Calculations on AuIn2 (Fm-3m) with PET-MAD-S 1.6 (machine-learned potential) yield a volume of 23.7 Å³ per atom. In the lab, AuIn2 (Fm-3m) shows a volume of 22.91 Å³/atom (diffraction).
Calculations on Ba₃La₄O₉ (R3, No. 146) with PBEsol+SOC yield a calculated smallest direct gap of 2.851 eV.
Calculations on C₂₄H₂₂N₂O₄ (P-1, No. 2) (at 1.5 GPa) with r²SCAN+D3(BJ) (remark: doubtful: two programs disagree under rVV10) yield a mean electron effective mass of 1.47 electron masses.
Calculations on Al₂W₅ (R-3m, No. 166) with EAM (force field) yield an elastic constant C44 of 83.30 GPa, a Poisson's ratio (Hill average) of 0.320, a longitudinal speed of sound in a polycrystal of 5.004 km/s, a transverse speed of sound in a polycrystal of 2.574 km/s and an elastic Debye temperature of 337.2 K.
Calculations on CoIrAgCu (Pmm2) with r2SCAN yield a Poisson's ratio (Hill average) of 0.368, a longitudinal speed of sound in a polycrystal of 4.425 km/s, a transverse speed of sound in a polycrystal of 2.024 km/s and an elastic Debye temperature of 283.2 K.
Calculations on PtCoCu6 (P4/mmm) (+1.6% biaxial strain in the (001) plane) with LDA yield a net magnetic moment of 0.17 μB per atom.
With PET-OMat-S (machine-learned potential), we obtain for orthorhombic perovskite SrMoO₃ (Imma, No. 74) (-0.75% uniaxial strain along [001]) a volume of 13.3 Å³ per atom.
With rev-vdW-DF2, we obtain for Zn₂Ga₂S₂Se₃ (P-3m1, No. 164) a mean electron effective mass of 0.10 electron masses.
With TPSS, we obtain for MgNbPt₂ (P4/mmm, No. 123) a density of states within about 0.2 eV of the Fermi level of 0.388 states/eV per atom.
With PET-OMat-S (machine-learned potential), we obtain for Y2Hf3ZrRh6 (I4mm) an elastic constant C44 of 40.41 GPa, a Poisson's ratio (Hill average) of 0.364, a longitudinal speed of sound in a polycrystal of 4.223 km/s, a transverse speed of sound in a polycrystal of 1.954 km/s and an elastic Debye temperature of 247.4 K.
Calculations on V4Si2CN (P-3m1) with PBEsol (remark: without LO-TO splitting) yield a highest zone-center phonon frequency of 697 cm⁻¹.
Calculations on Pb₂MgSe₃ (Immm, No. 71) (+1% biaxial strain in the (001) plane) with LDA yield a mean electron effective mass of 0.18 electron masses.